First-principles data

1. LuAu2 (space group P6/mmm): rev-vdW-DF2 (remark: doubtful: it includes the strain energy of another functional's geometry) enthalpy of formation -0.7 eV per atom
2. Pb3Cl2Br4 (space group P-3m1): HSE calculated band gap E_g 3.5 eV
3. CuCaAs (space group P4/nmm): r²SCAN (remark: doubtful: the gap is so narrow that the bands may be crossed or inverted) calculated band gap E_g 0.0 eV
4. GaInSSe, 2D sheet: WC calculated band gap E_g 1.7 eV
5. Ga2AgMg6 (space group P-62m): SevenNet-l3i5 (machine-learned potential) atomic volume 20 Å³ per atom
6. RuOCl2 (space group Immm), 2 GPa: r2SCAN+D3(BJ) N(E) within ~0.2 eV of E_F 0.240 states/eV per atom, average v_F 7.328 10⁵ m/s
7. Cu3Ti2 (space group P4/nmm), +3.6% biaxial strain in (001), no Poisson relaxation: r²SCAN magnetic moment per atom 0.1 Bohr magnetons per atom
8. C4H6N4O3S2 (space group P-1), (100) plane strained biaxially by -1.5%: r2SCAN+D3(BJ) longest H–neighbour distance in the first coordination sphere 1.093 Å
9. Ni2Mo3Ru3 (space group P4mm): r²SCAN atomic volume 14 Å³ per atom
10. Rh4AuSn3 (space group P4/mmm): BEEF-vdW atomic volume 17 Å³ per atom
11. Pd2Ta3 (space group I4/mmm), (100) plane strained biaxially by +3%: HSE calculated band gap E_g 0.0 eV
12. Ti5HfC4 (space group P3m1), 4 GPa: r²SCAN volumetric change -2.537 %
13. Tl3K2 (space group I4/mmm): PET-OMat-S (machine-learned potential) lowest zone-center optical phonon frequency (negative if imaginary) -29.84 cm-1
14. C14 Laves phase Co2Ta, (10-10) plane strained biaxially by +3.6%: LAK N(E) within ~0.4 eV of E_F 1.308 states/eV per atom
15. B2 GaIr: r²SCAN relative energy E_rel (reference: Pnma structure) -93.94 meV per atom
16. W2NbGe2Si4 (space group Fmm2), -2.25% uniaxial strain parallel to [010]: PBEsol+DMFT maximum long-time d-shell magnetic moment in the paramagnetic phase 0.055 Bohr magnetons, max. instantaneous d moment 1.698 Bohr magnetons, quasiparticle mass enhancement 1/Z 1.031
17. Ga4Au3NiCa2 (space group P-4m2), (100) plane strained biaxially by +1.2%: r²SCAN N(E) within ~0.2 eV of E_F 0.440 states/eV per atom, average in-plane normal stress (+ tensile, − compressive) 1.536 GPa
18. MnIn4CuSe8 (space group R3m): SOGGA11 (remark: doubtful: it includes the strain energy of another functional's geometry) enthalpy of formation -0.4 eV per atom
19. RbPH (space group P1): HSE enthalpy of formation -0.4 eV per atom
20. Al3Zn7 (space group C2/m): r²SCAN d_avg (Zn site to first-shell neighbours) 2.841 Å
21. Au3Pt4 (space group R3): HSE (remark: doubtful: it includes the strain energy of another functional's geometry) enthalpy of formation 0.0 eV per atom
22. TeSO4 (space group C2/c), 4 GPa: rev-vdW-DF2 (remark: doubtful) directionally averaged hole effective mass (harmonic mean) 2.664 mₑ
23. Zn6CuRuSr2 (space group C2/m): PET-MAD-S 1.6 (machine-learned potential) enthalpy of formation -0.2 eV per atom
24. Au2La3 (space group I4/mmm): r²SCAN enthalpy of formation -0.7 eV per atom
25. Al3Ga2BAs6 (space group Cm), +2.4% biaxial strain in (010), no Poisson relaxation: r²SCAN mean NN distance 2.367 Å, minimum first-shell distance around As 2.162 Å, longest As–neighbour distance in the first coordination sphere 2.605 Å
26. CuNb2Hf (space group P4/mmm), in the unit cell of HfZr2Cu: HSE N(E) within ~0.2 eV of E_F 0.679 states/eV per atom, average v_F 4.612 10⁵ m/s
27. Ni2Ag7 (space group Fmmm): GGA-PBEsol calculated band gap E_g 0.0 eV
28. PtTi2Se6 (space group C2/m), 6 GPa: r2SCAN+D3(BJ) a-axis lattice constant 15.06 Å, cell parameter along the b axis 3.520 Å, c-axis lattice parameter 7.032 Å, ρ_calc 7.094 g/cm3, mean NN distance 2.502 Å
29. Fe3Si2 (space group R-3m): GGA-PBEsol enthalpy of formation -0.4 eV per atom
30. Ag5ZrSc4 (space group P4/mmm): BEEF-vdW N(E) within ~0.2 eV of E_F 1.044 states/eV per atom
31. wolframite-type MoMgO4 (space group P2/c): r²SCAN atomic volume 11 Å³ per atom; vs measured: MoMgO4 (C2/m): volume = 13.23 Å³/atom (293 K, diffraction)
32. SiO2 (space group Ia-3d), -1.5% biaxial strain in the (111) plane: GGA-PBEsol lowest zone-center optical phonon frequency (negative if imaginary) -28.12 cm-1, average ε_∞ 2.068, orientationally averaged refractive index in the long-wavelength limit 1.438, birefringence n_∥ − n_⊥ relative to the optic axis 0.009; vs measured: unstrained SiO2 (amorphous): electronic permittivity = 2.25, refractive index = 1.46 (glass); unstrained SiO2 (quartz, P3121): size of the birefringence = 0.0091 (single crystal, at 600 nm)